First-principles data

Task: estimate the r²SCAN50 result for a neutral vacancy on the Cl sublattice (next to 1 Mn) in NaTl2MnCl6 (sodium thallium manganese chloride) (space group I4/m) (simulation box of 30 atoms) (remark: doubtful).
Answer: computed width of the largest electronic gap close to E_F 3.815 eV

Task: estimate the hybrid DFT (HSE06) result for Na incorporated on the Ta sublattice in M'-type YTaO4 (25% Na doping).
Answer: computed width of the largest electronic gap close to E_F 2.897 eV, computed HOMO-LUMO gap 2.312 eV, total spin moment m_s of the cell 4 μB and max. atomic spin moment m_s 0.826 μB
Experimentally, YTaO4 (P2/c) has an optical gap of 5.1 eV (at an unstated temperature, from absorption and luminescence, on a powder).

Q: What does DFT (LDA) give for S incorporated on the As sublattice in CoAsTe (space group P2_13) (1 out of 16)?
A: The computed width of the largest electronic gap close to E_F is 0.329 eV and the computed HOMO-LUMO gap is 0.000 eV.

Task: estimate the DFT (PBEsol) result for NaBaZrNbO6 (space group F-43m).
Answer: computed width of the largest electronic gap close to E_F 2.329 eV and computed HOMO-LUMO gap 2.329 eV

Q: What does hybrid DFT (HSE06) give for Sb incorporated on the Pb sublattice (site 5 of 5) in Pb5Sn2Se2Te5 (space group Cm) (1 out of 15)?
A: The computed width of the largest electronic gap close to E_F is 0.647 eV and the computed HOMO-LUMO gap is 0.000 eV.

Task: estimate the hybrid DFT (HSE06) result for N incorporated on the O sublattice (next to 3 Sn) in Mn2Sn3O8 (manganese tin oxide) (space group C2/m) (1 out of 16) (remark: doubtful).
Answer: computed width of the largest electronic gap close to E_F 0.797 eV

Task: estimate the HSE12 result for Ge incorporated on the Cu sublattice in cuprite Cu2O (6.25% Ge doping) (remark: doubtful).
Answer: computed width of the largest electronic gap close to E_F 0.941 eV, total spin moment m_s of the cell 0.500 μB and max. atomic spin moment m_s 0.129 μB
Experiment gives undoped Cu2O (Pn-3m) a band gap of 2.12 eV (300 K).

Q: What does DFT (PBEsol) give for a neutral vacancy on the vanadium sublattice in HfV2WO10 (hafnium vanadium tungsten oxide) (space group P4) (simulation box of 28 atoms)?
A: The computed width of the largest electronic gap close to E_F is 1.723 eV and the computed HOMO-LUMO gap is 0.000 eV.

Q: What does MS2 give for MgGeP2 (space group I-42d)?
A: The computed width of the largest electronic gap close to E_F is 1.803 eV and the computed HOMO-LUMO gap is 1.803 eV.
In experiments on MgGeP2 (sphalerite, F-43m), the band gap is 2.0 eV.

Task: estimate the hybrid DFT (HSE06) result for Ge incorporated on the O sublattice (site 3 of 3) in BaNb2O6 (barium niobium oxide) (space group Pbam) (4.17% Ge doping).
Answer: computed width of the largest electronic gap close to E_F 2.333 eV and computed HOMO-LUMO gap 1.315 eV
When undoped BaNb2O6 (C2221) is measured, the band gap is 3.77 eV (powder, diffuse reflectance).

Q: What does hybrid DFT (HSE06) give for Cs2Cd2OSe2 (space group C2/m)?
A: The computed width of the largest electronic gap close to E_F is 2.538 eV and the computed HOMO-LUMO gap is 2.538 eV.

Q: What does hybrid DFT (HSE06) give for Fr2NaTlCl6 (francium sodium thallium chloride) (space group Fm-3m) (remark: doubtful)?
A: The computed width of the largest electronic gap close to E_F is 3.201 eV.